- HfSiO<sub>4</sub> (Pmn2<sub>1</sub>): MACE-MPA-0 (machine-learned potential) mean atomic volume 10.2 Å³ per atom; vs experiment: HfSiO4 (I41/amd): volume = 10.73 Å³/atom (diffraction)
- Zn<sub>4</sub>W<sub>3</sub>Ti<sub>3</sub> (Amm2): PET-OMAD-S (machine-learned potential) mean atomic volume 14.8 Å³ per atom
- alpha-WC: LAK mean atomic volume 10.5 Å³ per atom; vs experiment: volume = 10.38 Å³/atom (diffraction)
- TaCu5 (R-3c): DFT-PBE mean atomic volume 13.0 Å³ per atom
- GaBAs<sub>2</sub> (F-43m): DFT-PBEsol mean atomic volume 18.1 Å³ per atom
- MoTiN<sub>2</sub> (R-3m): DFT (r2SCAN) mean atomic volume 9.8 Å³ per atom
- V2RuNiSi2 (R3m): PET-OMat-S (machine-learned potential) mean atomic volume 14.9 Å³ per atom
- Ni (Fm-3m): DFT (LDA) mean atomic volume 10.0 Å³ per atom; vs experiment: volume = 10.94 Å³/atom (293 K, diffraction)
- calcite-type AlBO<sub>3</sub>, -3% biaxial strain parallel to (0001): vdW-DF-C09 mean atomic volume 7.7 Å³ per atom; vs experiment: unstrained AlBO3 (R-3c): volume = 7.91 Å³/atom (diffraction)
- MgLi (P-6m2), +0.75% biaxial strain parallel to (10-10): DFT-PBEsol mean atomic volume 21.3 Å³ per atom
- Hf<sub>2</sub>SrBaO<sub>6</sub> (Pmm2), +1.2% uniaxial strain parallel to [001]: DFT-PBE mean atomic volume 14.7 Å³ per atom
- Ge5C3 (P-43m): PW91 mean atomic volume 15.1 Å³ per atom
- InTlClBr (P4mm), +2% uniaxial strain parallel to [001]: PET-OMat-S (machine-learned potential) mean atomic volume 32.2 Å³ per atom
- In<sub>2</sub>MgO<sub>4</sub> (I4/mmm): SevenNet-0 (machine-learned potential) mean atomic volume 12.2 Å³ per atom
- AlTi (P-6m2): PET-OMat-S (machine-learned potential) mean atomic volume 16.6 Å³ per atom
- B2 ScPt (Pm-3m): DFT (LDA) mean atomic volume 16.8 Å³ per atom; vs experiment: volume = 17.45 Å³/atom (diffraction)
- PbYAsI<sub>2</sub> (P-6m2): rVV10 mean atomic volume 44.7 Å³ per atom
- NaLaHf2O6 (P4/mmm): DFT-PBE mean atomic volume 13.8 Å³ per atom
- fcc Ir (Fm-3m): DFT-PBE mean atomic volume 14.4 Å³ per atom; vs experiment: volume = 14.15 Å³/atom (diffraction)
- IrTi<sub>2</sub>HfSi<sub>4</sub> (Pm), +3% biaxial strain parallel to (001): DFT-PBEsol mean atomic volume 15.1 Å³ per atom
- M-type TaYO<sub>4</sub>: DFT-PBE mean atomic volume 12.5 Å³ per atom; vs experiment: TaYO4 (P2/c): volume = 12.25 Å³/atom (diffraction)
- Zn<sub>3</sub>Sb<sub>2</sub> (Pn-3m): DFT (LDA) mean atomic volume 23.7 Å³ per atom
- CoAl (R-3m), +1% biaxial strain in the (0001) plane: DFT-PBE mean atomic volume 13.2 Å³ per atom
- CoRu (R-3m): MACE-MPA-0 (machine-learned potential) (remark: not the ground state) mean atomic volume 12.6 Å³ per atom